crystal, symmetry, case, method, remark, result, experiment
cubic CoMgCr4O8, F-43m, -, AM05, not the ground state, max. atomic spin moment ms 2.846 μB, -
monoclinic MnPS3, C2/m, "2D form, number of layers: 2", optB88-vdW, not the ground state, max. atomic spin moment ms 4.465 μB, -
monoclinic CoC2N2S2, C2/m, -, rVV10, -, max. atomic spin moment ms 0.754 μB, "ordered moment = 3.02 μB (for Co, 1.5 K, neutron powder diffraction)"
dwornikite (H2NiSO5), -, -, HSE, -, max. atomic spin moment ms 1.770 μB, -
orthorhombic GaAlN2, C222, "Al-site Hg (HgAl), in-plane biaxial strain of -1.5%, (110) orientation (pseudocubic {100}), 1-in-8 substitution", r²SCAN, -, max. atomic spin moment ms 0.087 μB, -
LiCoPO4, I-4, "(100) surface, 9.5 Å film", WC, -, max. atomic spin moment ms 2.592 μB, -
monoclinic MgMnS2, Cm, "(010) surface, 7.3 Å thick layer", HSE, not the ground state, max. atomic spin moment ms 4.473 μB, -
ilmenite-type NiTiO3, -, "(0001) surface, 18.1 Å thick layer", GGA-PBEsol, -, max. atomic spin moment ms 1.446 μB, -
Al4B24CN27, P1, -, r²SCAN+rVV10, -, max. atomic spin moment ms 0.263 μB, -
spinel CdCr2O4, Fd-3m, -, SCAN, -, max. atomic spin moment ms 2.886 μB, -
trigonal BaSrMnSnO6, P3m1, -, r²SCAN, -, max. atomic spin moment ms 2.888 μB, -
CoBr2, -, 2D form, WC, -, max. atomic spin moment ms 2.472 μB, -
monoclinic Na6Mn2C2AsPO14, Pm, -, r²SCAN, -, max. atomic spin moment ms 4.556 μB; enthalpy of mixing ΔH_mix from the P21/m end members Na3MnCPO7 and Na3MnCAsO7 2.132 meV/atom, -
orthorhombic RhCuF8, Imm2, -, LDA, -, max. atomic spin moment ms 0.760 μB, -
WVSe4, -, 2D form, r²SCAN, -, max. atomic spin moment ms 0.889 μB, -
ScVTe10, Amm2, "sheet, 2 layers", PBE+D3(BJ), -, max. atomic spin moment ms 1.041 μB, -
monoclinic VSnS4, P2/m, "2D form, number of layers: 2", LDA, -, max. atomic spin moment ms 0.564 μB, -
Ba2PbTiO6, Cm, "neutral Ba vacancy, 30-atom cell", GGA-PBE, -, max. atomic spin moment ms 0.158 μB, -
monoclinic InGa3Al2N6, Pm, "neutral Ga monovacancy (VGa) (site 1 of 3), 24-atom simulation cell", r²SCAN, -, max. atomic spin moment ms 0.549 μB, -
triclinic MnSb2Se4, P-1, -, HSEsol, not the ground state, max. atomic spin moment ms 4.479 μB, -
triclinic HfTaTiRuO8, P-1, -, r²SCAN, -, max. atomic spin moment ms 0.830 μB, -
rhombohedral RbLaS2, R-3m, "S-site P (PS), sublattice concentration 1/14", r²SCAN, doubtful, max. atomic spin moment ms 0.547 μB, -
ε-FeSi, P213, "Fe-site Co (CoFe), Co doping level: 25%", TPSS, -, max. atomic spin moment ms 0.979 μB, -
cubic CoFe2O4, Fd-3m, -, PBE+U, -, max. atomic spin moment ms 4.210 μB, -
rhombohedral TiAlO3, R-3, "(11-20) surface, 7.4 Å thick layer", GGA-PBE, -, max. atomic spin moment ms 0.756 μB, -
monoclinic CrBr2, C2/m, -, LDA, not the ground state, max. atomic spin moment ms 3.904 μB, -
trigonal MgSiN2, P3m1, "neutral Si monovacancy (VSi), 36-atom simulation cell", GGA-PBEsol, doubtful, max. atomic spin moment ms 1.115 μB, -
orthorhombic Ba4AlFeNb2O12, Amm2, -, RPBE, -, max. atomic spin moment ms 3.927 μB, -
orthorhombic MgZnF4, Cmmm, "neutral Mg monovacancy (VMg), 24-atom simulation cell, -2% equibiaxial strain parallel to (001), a {001} plane of the underlying tetragonal lattice", PBE+D3, -, max. atomic spin moment ms 0.288 μB, -
CrPCl, P3m1, "sheet, 1 layer", LDA, -, max. atomic spin moment ms 2.308 μB, -
rhombohedral SbFeO3, R3m, -, LDA, -, max. atomic spin moment ms 3.836 μB, -
tetragonal MnO2, P42nm, -, PW91, -, max. atomic spin moment ms 2.546 μB, MnO2 (P42/mnm): ordered moment = 2.34 μB (for Mn)